Calculated properties

| formula | symmetry | observed | theory | result |
|---|---|---|---|---|
| HT-LiCoO2 | - | thermal conductivity 4 W/(m K) (polycrystal, 280 K, steady-state) | Boltzmann equation in r²SCAN+U | lattice thermal conductivity (κxx + κyy + κzz)/3 at room temperature in r2SCAN 30.31 W/m·K |
| monoclinic NaAuS2 | C2/m | - | HSE06 | computed E_gap 1.21 eV |
| trigonal Bi2Mn2Te5 | P-3m1 | - | HSE06 | computed E_gap 1.12 eV |
| hexagonal ZrSe | P6_3/mmc | - | r²SCAN+rVV10 | computed E_gap 0.00 eV |